| Crystal | Symmetry | System | Functional | Volume [Å3/atom] | measured |
|---|---|---|---|---|---|
| PdNi3GeSi3 | Pm | +1% biaxial strain in the (100) plane | GGA-PBEsol | 13 | - |
| SnAl2 | Immm, #71 | - | PET-OMAD-S (machine-learned potential) | 20 | - |
| TiZrSi2O8 | I-4m2, #119 | - | GGA-PBE | 11 | - |
| osbornite (TiN) | - | - | r²SCAN | 9 | volume 9.49 Å³/atom (diffraction) |